DFT results

[DFT (r2SCAN)] MgGeO3 (R3), (0001) plane strained biaxially by -1.2%: atomic volume = 9.4 Å3/atom [observed: unstrained MgGeO3 (C2/c): volume 10.88 Å³/atom (293 K, diffraction)]
[AM05] Zr3CrIn2C2 (P3m1): electronic density of states near the Fermi level (within about 0.2 eV) = 0.400 states/eV per atom, electron spin polarization in an energy window around EF = 27.49 %, largest atomic spin magnetic moment = 1.941 Bohr magnetons
[DFT-PBEsol] Mn4HgO5 (I4/m), nonmagnetic calculation: atomic volume = 9.4 Å3/atom
[DFT-PBEsol] PuRh3 (Pm-3m): electronic density of states near the Fermi level (within about 0.2 eV) = 4.199 states/eV per atom, avg. Fermi velocity vF = 1.055 10⁵ m/s